ZrTa₄C₅ (No. 71) / GGA-PBE / ΔE_f: -0.71 eV atom⁻¹
Sn₄PbS₃Te₂ (No. 160), (112̄0)-oriented surface, 8.6 Å thick film / r²SCAN / conduction band minimum below the vacuum level: 3.56 eV
YPbPS (No. 123) / GGA-PBEsol / B_0: 76 GPa
ordered ZnS₀.₅Se₀.₅ (No. 8), (010)-oriented surface, 9.7 Å thick film / PBE0@PBE / calculated E_gap: 4.07 eV
defect chalcopyrite HgGa₂S₄ (No. 82), Si on the Ga site (SiGa) (site 1 of 2), +1% equibiaxial strain parallel to (001), Si doping level 25% / GGA-PBEsol / unit cell dimension a: 5.566 Å / unit-cell parameter c: 10.10 Å / ⟨d_NN⟩ (dopant site, 4-fold coordination): 2.145 Å / per-atom volume change ΔV/V_0: -0.198 %
ordered Hf₀.₅Zr₀.₅GeO₄ (No. 82), Ga on the Ge site (GaGe) (site 2 of 2), 1 in every 4 substituted / GGA-PBEsol / unit cell dimension a: 4.886 Å / unit-cell parameter c: 10.48 Å / ⟨d_NN⟩ (dopant site, 4-fold coordination): 1.858 Å / per-atom volume change ΔV/V_0: 0.838 %
W2MoS3Se3 (Cm), sheet, 2 layers / HSE (remark: doubtful) / conduction band minimum below the vacuum level: 3.50 eV
Au₃In (No. 59) / SevenNet-0 (machine-learned potential) / cell volume per atom: 19.0 A^3/atom [expt.: volume = 17.98 Å³/atom (diffraction)]
SnGeSb2Te5 (Cm), (010) surface, 12.4 Å film / HSEsol / calculated minimum direct energy gap: 0.786 eV
ZnGaAlO4 (Imma), In substituting for Zn, 1 in 4 / r²SCAN (remark: doubtful) / net μ_spin per cell: 0.208 μ_B / largest local magnetic moment (spin contribution): 0.018 μ_B
TiGeSi (No. 22), (110)-oriented surface, 6.3 Å thick film / GGA-PBEsol / mean nearest-neighbor separation: 2.454 Å / film thickness measured between the outermost atomic centers: 5.926 Å / minimum nearest-neighbour distance: 2.404 Å
VSiC₂ (No. 156), B on the Si site (B_Si) (site 2 of 2), 1 in every 8 substituted / r2SCAN+SOC (remark: doubtful: the average over energy may be far from the value at the Fermi level itself, and can even change the other way) / average DOS within approximately ±0.4 eV of the Fermi level: 0.358 states/eV per atom
Mg₂ZnO₃ (No. 11) / GGA-PBEsol / unit cell dimension a: 5.174 Å / b: 2.996 Å / unit-cell parameter c: 7.329 Å
Al₃InGa₂As₆ (No. 1) / GGA-PBE / calculated E_gap: 0.72 eV
In2O3 (Pbcn), (010) surface, 8.3 Å film / GGA-PBEsol / calculated E_gap: 0.41 eV [expt.: bulk In2O3 (bixbyite): band gap = 2.9 eV (direct, dipole-forbidden)]
tetragonal SnO, Sb on the Sn site (SbSn), 25% Sb doping / rev-vdW-DF2 / unit cell dimension a: 3.810 Å / unit-cell parameter c: 4.642 Å / ⟨d_NN⟩ (dopant site, 4-fold coordination): 2.188 Å / per-atom volume change ΔV/V_0: -5.960 %
rock-salt CsI, (001)-oriented surface, 7.8 Å thick film / HSE06+D3(BJ) / ionisation energy: 6.12 eV [expt.: CsI (Pm-3m): ionisation energy = 6.4 eV (photoemission threshold)]
beta-Nb₂N (No. 162) / GGA-PBEsol (remark: doubtful: it includes the strain energy of another functional's geometry) / ΔE_f: -1.09 eV atom⁻¹ [expt.: formation enthalpy = -255.6 kJ/mol (298.15 K, combustion bomb calorimetry)]
ordered Ge₀.₅Si₀.₅O₂ (No. 113), (100)-oriented surface, 8.6 Å thick film / DFT-LDA / calculated E_gap: 3.18 eV
Ta₂O₅ (No. 65), (010)-oriented surface, 12.9 Å thick film / DFT-LDA / ionisation energy: 5.91 eV
Ag₃In₂BiO₆ (No. 12) / PBE+D3 / conduction-band effective mass: 0.91 m_0
tetragonal perovskite SrHfO₃ / GGA-PBEsol (remark: doubtful: it includes the strain energy of another functional's geometry) / ΔE_f: -3.59 eV atom⁻¹ [expt.: SrHfO3 (monoclinic): formation enthalpy = -1827 kJ/mol]
CdZnSSe (R3m), Ga substituting for Zn (next to 4 S), 1 in 8 / PBE+D4 / calculated largest eigenvalue gap in the neighborhood of the Fermi level: 0.270 eV / calculated energy gap between occupied and unoccupied states: 0.000 eV [expt.: Cd0.5Zn0.5S0.5Se0.5 (wurtzite, P63mc): band gap = 2.43 eV (film, 300 K, optical transmission)]
Li₃Sb (No. 194), (112̄0)-oriented surface, 11.4 Å thick film / LAK / ionisation energy: 4.32 eV [expt.: Li3Sb (α, Na3As type, P63/mmc): ionisation energy = 3.9 eV (photoemissive threshold)]
antifluorite Li₂O, (111)-oriented surface, 13.2 Å thick film / DFT-LDA / conduction band minimum below the vacuum level: 1.01 eV
CoCuAl (F-43m), (110) surface, 9.7 Å film / r²SCAN / average DOS within approximately ±0.2 eV of the Fermi level: 0.834 states/eV per atom / DOS spin polarization near E_F: -51.49 % / largest local magnetic moment (spin contribution): 1.604 μ_B
K₃NbSe₄ (No. 161) / PET-OMat-S (machine-learned potential) / C44: 7.54 GPa / Γ-point frequency of the computational cell's topmost phonon branch: 319.1 cm^-1 / Poisson's ratio (Voigt–Reuss–Hill average): 0.270 / longitudinal sound velocity v_l (polycrystalline): 2.772 km/s / speed of sound (shear waves, polycrystal): 1.556 km/s / elastic-constant Debye temperature T_D: 159.2 K
CaNi₂Si (No. 194), Cu on the Ni site (CuNi), 1 in every 16 substituted / PET-OMat-S (machine-learned potential) / substitution energy: 0.40 eV
brookite (TiO₂), (010)-oriented surface, 4.6 Å thick film / Buckingham (force field) / specific surface energy: 2.11 J/m^2 [expt.: TiO2 (brookite, Pbca): mean surface energy = 1 J/m² (calorimetry)]
ordered GaSb₀.₂₅As₀.₇₅ (No. 156), Pb on the Ga site (PbGa) (site 3 of 4), 1 in every 16 substituted / GGA-PBEsol / unit cell dimension a: 4.132 Å / unit-cell parameter c: 13.52 Å / ⟨d_NN⟩ (dopant site, 4-fold coordination): 2.767 Å / per-atom volume change ΔV/V_0: 2.440 %
B2 CoFe, (110)-oriented surface, 7.9 Å thick film / GGA-PBE / E_vac − E_F: 4.57 eV
CoF₃ (No. 167), (101̄0)-oriented surface, 5.9 Å thick film / GGA-PBE (remark: not the ground state) / specific surface energy: 0.25 J/m^2